DFT results

With HSE06@PBE, we obtain for a sheet of SnS2 an ionisation energy of 7.38 eV.
Experimentally, InAs (wurtzite, P63mc) has a band gap of 0.48 eV (nanostructure, 10 K, polarized photocurrent spectroscopy). With HSE, we obtain for wurtzite InAs a theoretical smallest direct gap of 0.211 eV.
Calculations on TiPbLa2O6 in R-3 with GGA-PBEsol yield a Debye temperature (elastic) of 330.8 K.
Calculations on Mo2TiHf in P2/m (at a pressure of 1.5 GPa) with BLYP yield a near-Fermi-level density of states (DOS, window half-width ≈ 0.2 eV) of 1.113 states/eV per atom.
Calculations on Al2AsBi in P-4m2 with GGA-PBEsol yield an elastic stiffness constant C44 of 35.57 GPa, a VRH Poisson's ratio of 0.274, a v_L (polycrystal) of 4.268 km/s, a transverse elastic wave velocity in the polycrystal of 2.381 km/s and a Debye temperature (elastic) of 261.3 K.
Calculations on SrMgCuAs2 in P3m1 with MACE-MPA-0 (machine-learned potential) yield a volume per atom of 23.5 A^3/atom.
With GGA-PBEsol, we obtain for Sr2ZrSnO6 in Fm-3m a volume per atom of 13.7 A^3/atom.
In the lab, BN (hexagonal (layered), P63/mmc) shows a smallest direct gap of 6.42 eV (film, 300 K, photocurrent excitation spectroscopy). With GW (G0W0 from PBE), we obtain for w-BN in P63mc (biaxially strained by +2% in the (0001) plane) a theoretical smallest direct gap of 9.834 eV.